When C18H12N4 (P-1) (under an applied pressure of 1.5 GPa) is calculated with r²SCAN+rVV10, the average volume per atom is 9 A^3/atom. In experiments on C18H12N4 (P-1) at ambient pressure, the volume is 11.19 Å³/atom (295 K, diffraction).